Computed values

SrSiO3 (Pm-3m), S substituting for O, 1 in 24 / MS1 (remark: doubtful: it includes the strain energy of another functional's geometry) / substitution energy 5.09 eV
Al1 B2 N3 (P63/mcm), nanosheet, 1L nanosheet / N12 / electron affinity 1.50 eV
CeRu2Ge2 (I4/mmm) / DFT-PBEsol / lattice constant a 4.224 Å / lattice constant c 9.878 Å [measured: a = 4.256 Å (1.5 K, neutron powder diffraction)]
Hf3 Mn1 Sn2 Zr3 (P-62m) / DFT-PBEsol / elastic constant C33 132.8 GPa / elastic constant C44 75.00 GPa / Poisson's ratio (Hill average) 0.345
Cu3AgGa2Al2Te8 (C2) / DFT-HSE06 / energy of mixing from Cu2GaAlTe4 and Ag2GaAlTe4 in the I-42m structure 4.671 meV/atom
β-magnesium molybdate (C2/m) / B3LYP / calculated widest gap near the Fermi level 5.598 eV / calculated gap between filled and empty levels 5.598 eV [measured: band gap = 4.97 eV (single crystal, optical absorption edge)]
hafnium pyrovanadate (Pa-3), point defect Cd_V, site fraction 1/8 / DFT-HSE06 / calculated gap between filled and empty levels 2.789 eV / net spin moment of the cell 3 μB / largest spin moment on one atom 0.654 μB
Mn7 N2 Pd1 (P4/mmm), point defect S_N, site fraction 1/8 / DFT-r2SCAN / density of states within about 0.4 eV of the Fermi level 0.521 states/eV per atom / spin polarisation near the Fermi level -51.54 % / largest spin moment on one atom 4.069 μB
Ge1 Pt1 Te1(001) surface (P213), t_film = 12.5 Å / DFT-HSE06 (remark: doubtful: it includes the strain energy of another functional's geometry) / surface energy 0.81 J/m2
Al4 Co1 Ge2 Sc2 (I4/mmm), point defect Cu_Ge, site fraction 1/8 / DFT-r2SCAN / lattice constant a 4.015 Å / lattice constant c 18.72 Å / mean distance from the doped site to its 9 nearest neighbours 2.724 Å / change in volume per atom -0.210 %
As1 B2 Nb5 (Fmmm), neutral point defect V_Nb (14-fold site), relative to the pure elements, supercell of 32 atoms / PET-OMat-S (machine-learned potential) / formation energy 2.62 eV
lithium niobite (LiNbO2), point defect Ni_Li, site fraction 1/8 / DD-RSH-CAM / calculated widest gap near the Fermi level 2.027 eV / calculated gap between filled and empty levels 0.000 eV / net spin moment of the cell 1 μB / largest spin moment on one atom 1.785 μB
In1 Sb1 Se1 (Cm), point defect Te_Se (site 2 of 2), site fraction 1/12 / HSE06+D3(BJ) / calculated widest gap near the Fermi level 1.527 eV / calculated gap between filled and empty levels 1.527 eV
Be2Ge2PAs3 (C2) / DFT (LDA) (remark: doubtful: it includes the strain energy of another functional's geometry) / formation energy -0.19 eV/atom
Ag5 Pd1 (Cmmm), point defect Ni_Pd, site fraction 1/6 / DFT-r2SCAN / substitution energy 1.22 eV
Mo1 Ta1(110) surface (Pmmm), t_film = 11.7 Å / DFT-HSE06 (remark: doubtful: it includes the strain energy of another functional's geometry) / surface energy 3.24 J/m2